Computed values

Within HSEsol, SrBi2O6 (space group P-31m) is found to have a theoretical smallest direct gap of 3.14 eV.
spessartine (Mn3Al2Si3O12) was studied in HSE06+D3 (remark: D3 may have made this false), where its theoretical smallest direct gap equals 5.55 eV.
CsLu7Se11 (space group Cmce) was studied in hybrid DFT (HSE06), where its theoretical smallest direct gap equals 2.49 eV.
Within HSE06+D3, InAs is found to have a theoretical smallest direct gap of 0.59 eV. When it is measured, the band gap is 0.42 eV (zinc blende).
hexagonal perovskite Ba5Nb4O15 (using the r²SCAN-relaxed structure) was studied in an optimally tuned hybrid with spin-orbit coupling, where its theoretical smallest direct gap equals 4.68 eV. Experiment gives Ba5Nb4O15 (P-3m1) a smallest direct gap of 3.9 eV (powder, diffuse reflectance).
rock-salt HoN (using the r²SCAN-relaxed structure) was studied in LC-ωPBE (remark: 4f levels left out), where its theoretical smallest direct gap equals 6.11 eV. As measured, HoN (Fm-3m) has a smallest direct gap of 1.48 eV (film, optical spectroscopy).
Cs3As (space group P63cm) (on the r2SCAN+rVV10 structure) was studied in CAM-B3LYP, where its theoretical smallest direct gap equals 2.92 eV.
LiGaS2 (space group Pna21) (on the r2SCAN structure) was studied in HSE06 with spin-orbit coupling, where its theoretical smallest direct gap equals 4.23 eV. When it is measured, the band gap is 4.15 eV (orthorhombic Pna21, single crystal, optical absorption).
ThOSe (space group P4/nmm) was studied in HSEsol, where its theoretical smallest direct gap equals 1.39 eV. In the lab, it shows a band gap of 1.65 eV (single crystal, single-crystal optical absorption).
tetragonal CsPb2Br5 (space group I4/mcm) (using the r2SCAN-rVV10 relaxed structure) was studied in mTASK, where its theoretical smallest direct gap equals 4.94 eV.
RbY(TeO3)2 (space group Pnma) was studied in HSE06, corrected for spin-orbit coupling, where its theoretical smallest direct gap equals 4.47 eV.
tetragonal TlInSe2 (space group I4/mcm) (using the r2SCAN-rVV10 relaxed structure) was studied in LC-ωPBE, where its theoretical smallest direct gap equals 5.05 eV. Experiment gives it a smallest direct gap of 1.36 eV (TlSe type, single crystal, forbidden direct transition fit, optical absorption).
Within G0W0 from PBE, Cs2In2(Te4O10)(TeO3)2 (space group P-1) (using the r²SCAN-relaxed structure) is found to have a theoretical smallest direct gap of 5.01 eV.
YVO4 (space group I41/amd) (on the r2SCAN structure) was studied in r²SCANh, where its theoretical smallest direct gap equals 4.20 eV. Experiment gives it a band gap of 3.8 eV (zircon, single crystal, optical absorption and reflectance).
tetragonal KO2 was studied in HSEsol, where its theoretical smallest direct gap equals 2.50 eV.
Within HSEsol, K2ReH9 (space group P-62m) is found to have a theoretical smallest direct gap of 6.42 eV.
PtAs2 (space group Pa-3) was studied in HSE06, corrected for spin-orbit coupling, where its theoretical smallest direct gap equals 1.45 eV.
BaAg2SnS4 (space group I222) (using the r²SCAN-relaxed structure) was studied in r²SCANh, where its theoretical smallest direct gap equals 1.90 eV.
CdCl2 (space group R-3m) was studied in rVV10, where its theoretical smallest direct gap equals 3.20 eV. In experiments on it, the band gap is 6.4 eV (single crystal, near-normal-incidence reflectance).
KSi2P3 (space group C2/c) was studied in HSEsol, where its theoretical smallest direct gap equals 1.70 eV.
2H-ZnS (using the r²SCAN-relaxed structure) was studied in LC-ωPBE, where its theoretical smallest direct gap equals 8.35 eV. In experiments on it, the band gap is 3.91 eV (2H, 2 K, gap at Gamma).
orthorhombic SiSe2 (space group Ibam) was studied in r²SCAN+D4, where its theoretical smallest direct gap equals 2.32 eV.
rock-salt LiCl (using the r²SCAN-relaxed structure) was studied in G0W0 from HSE06, where its theoretical smallest direct gap equals 9.71 eV. Measurements on LiCl (Fm-3m) find a band gap of 9.4 eV.
LiCa3OsO6 (space group R-3c) was studied in vdW-DF-cx, where its theoretical smallest direct gap equals 0.70 eV.